First-principles data

| formula | space group | system | method | remark | result | experiment |
|---|---|---|---|---|---|---|
| CdZnSSe | #156 | In incorporated on the Zn sublattice (site 3 of 3), site fraction 1/9 | DFT-PBEsol | doubtful: the moment doesn't fit the electron count, so bands are partly filled on this k-mesh | net spin moment of the cell 0.778 μB; largest spin moment on one atom 0.194 μB | - |
| NiPt3GeSi3 | #6 | - | DFT-PBE | - | formation energy -0.6 eV per atom | - |
| vacancy-ordered double perovskite Cs2SnCl6 | - | - | PET-OMat-S (machine-learned potential) | - | volume 35 Å³ per atom | volume 30.78 Å³/atom (diffraction) |
| Hf2Ta3NbC6 | #10 | Mo incorporated on the Ta sublattice (site 1 of 2), site fraction 1/6 | DFT-r2SCAN | - | density of states within about 0.4 eV of the Fermi level 0.305 states/eV per atom | - |
| ScNbSe2Te2 | #31 | freestanding sheet, layer count 1 | PBE+D3(BJ) | - | formation energy -0.7 eV per atom | - |
| Pt2GeSi | #26 | - | DFT-PBE | - | density of states within about 0.2 eV of the Fermi level 0.233 states/eV per atom | - |
| B1 NaF | - | - | DFT-PBE | doubtful | hole mass (harmonic mean over directions) 2.458 m_e | - |
| TiNb7N8 | #25 | neutral N vacancy defect (site 3 of 4), 32-atom supercell, referenced to the pure elements | DFT (LDA) | doubtful: it includes the strain energy of another functional's geometry | formation energy 3.7 eV | - |
| PbF4 | #139 | neutral F vacancy defect (2-fold site), 25-atom simulation cell, Pb-rich chemical potentials | r2SCAN+rVV10 | doubtful: it includes the strain energy of another functional's geometry | formation energy 0.7 eV | - |
| ZrSiN2F2 | Fdd2 | (010) surface, 7.4 Å film | DFT-PBEsol | - | mean distance to the nearest neighbour 1.749 Å; distance between the film's outermost nuclei 7.333 Å; shortest distance between two atoms 1.642 Å | - |
| Y2Sc4InGaN8 | #42 | - | DFT-PBEsol | - | volume 12 Å³ per atom | - |
| MgSc3 | #44 | - | MACE-MPA-0 (machine-learned potential) | - | energy of mixing from Sc and Mg in the P63/mmc structure 31.05 meV/atom | - |
| Ag | - | (111) film, about 9 Å thick, with Pd for the outermost Ag | DFT-PBEsol | - | density of states within about 0.2 eV of the Fermi level 0.544 states/eV per atom | - |
| NaLuS2 | #166 | (11-20) face, slab thickness = 3.8 Å | DFT-HSE06 | - | calculated band gap 4.1 eV | - |
| δ-WN | - | (11-20) face, slab thickness = 14.2 Å | DFT (LDA) | - | density of states within about 0.2 eV of the Fermi level 0.501 states/eV per atom | - |
| CoAg | P4/mmm | - | DFT-PBE | doubtful: the cell and its end members may not have kept one structure | energy of mixing from Ag and Co in the Fm-3m structure 454.4 meV/atom | - |
| TaMnIrAl | #216 | (110) face, slab thickness = 4.3 Å | DFT (LDA) | doubtful | work function 4.8 eV | - |
| Sc4In4AlGaN10 | #6 | - | DFT-PBEsol | - | bulk modulus 203 GPa | - |
| Ni2In3 | #164 | (0001) face, slab thickness = 5.2 Å | DFT (LDA) | - | calculated band gap 0.0 eV | - |
| Ta3MoCo2 | #42 | (110) face, slab thickness = 8.5 Å | vdW-DF-cx | doubtful: it includes the strain energy of another functional's geometry | surface energy 3.3 J/m² | - |
| TiTaGe2Si2 | #5 | (100) face, slab thickness = 4.3 Å | DFT-PBE | - | density of states within about 0.2 eV of the Fermi level 0.464 states/eV per atom | - |
| Sr2ZrTiO6 | I4/m | Ta substituting for Zr, 1 in 4 | DFT-PBEsol | - | lattice constant a 5.609 Å; lattice constant c 8.060 Å; mean distance from the doped site to its 6 nearest neighbours 1.996 Å; change in volume per atom -0.615 % | - |
| monoclinic ZrO2 | #14 | (010) face, slab thickness = 10.5 Å | HSE06@PBE | - | calculated smallest direct gap 3.513 eV | bulk ZrO2 (monoclinic, P21/c): smallest direct gap 5.3 eV (electron energy loss spectroscopy) |
| PdSe2 | Pa-3 | (111) surface, 3.6 Å film | DFT-r2SCAN | doubtful: it includes the strain energy of another functional's geometry | surface energy 0.7 J/m² | - |
| Cd3Se2Te | #156 | - | PET-OMat-S (machine-learned potential) | - | formation energy -0.6 eV per atom | - |
| thortveitite-type Mg2As2O7 | - | (110) face, slab thickness = 5.1 Å | DFT-PBEsol | - | electron affinity 4.4 eV | - |
| δ-Al3Ni2 | - | - | EAM (force field) | - | volume 13 Å³ per atom | - |
| MoSeTe | #187 | Al incorporated on the Mo sublattice (next to 6 Se), site fraction 1/8 | rev-vdW-DF2 | - | lattice constant a 3.474 Å; lattice constant c 13.13 Å; mean distance from the doped site to its 6 nearest neighbours 2.586 Å; change in volume per atom 0.233 % | - |
| In3Sb2P | #119 | - | DFT-PBE | - | formation energy -0.1 eV per atom | - |
| Be3Cu | #12 | (001) face, slab thickness = 6.4 Å | DFT (LDA) | - | work function 4.4 eV | - |
| SnSiO4 | #65 | (010) face, slab thickness = 12.9 Å | DFT-PBE | doubtful: it includes the strain energy of another functional's geometry | surface energy 1.0 J/m² | - |
| laurionite-type HPbOBr | - | (100) face, slab thickness = 3.6 Å | DFT-HSE06 | - | ionization potential 6.6 eV | - |